Computed values

Q: What does DFT-r2SCAN give for cubic NaO in Pm-3m, No. 221?
A: The volume is 11.2 Å³/atom.
When NaO (P-62m) is measured, the volume is 12.40 Å³/atom (diffraction).

Task: estimate the DFT-r2SCAN result for monoclinic Al9Fe3Na in C2/m, No. 12.
Answer: volume 15.1 Å³/atom

Task: estimate the DFT-r2SCAN result for hexagonal Al5Ba3 in P6_3/mmc, No. 194.
Answer: volume 29.4 Å³/atom

Q: What does HSEsol give for CdZn4Se5 in I-4m2?
A: The volume is 23.4 Å³/atom.

Task: estimate the DFT-r2SCAN result for Ti3NbC4 in Pm-3m.
Answer: volume 10.4 Å³/atom

Q: What does DFT-r2SCAN give for rhombohedral Sn6LaSr in R-3m, No. 166?
A: The volume is 28.4 Å³/atom.

Q: What does DFT-r2SCAN give for orthorhombic BaGe5 in Imma, No. 74?
A: The volume is 23.8 Å³/atom.
In experiments on it, the volume is 23.24 Å³/atom (293 K, diffraction).

Q: What does rev-vdW-DF2 give for laitakarite (Bi4Se3)?
A: The volume is 30.7 Å³/atom.
In experiments on Bi4Se3 (R-3m), the volume is 30.08 Å³/atom (diffraction).

Q: What does DFT-HSE06 give for andalusite-type Al2GeO5?
A: The volume is 11.3 Å³/atom.

Q: What does r²SCAN+rVV10 give for rhombohedral Al2MgTe2S2 in R-3m, No. 166?
A: The volume is 26.1 Å³/atom.

Q: What does DFT-r2SCAN give for monoclinic Ga3Mg3Li in C2/m, No. 12?
A: The volume is 18.9 Å³/atom.

Q: What does DFT-HSE06 give for tetragonal SnGa4Sb2Te in I-42m, No. 121?
A: The volume is 29.5 Å³/atom.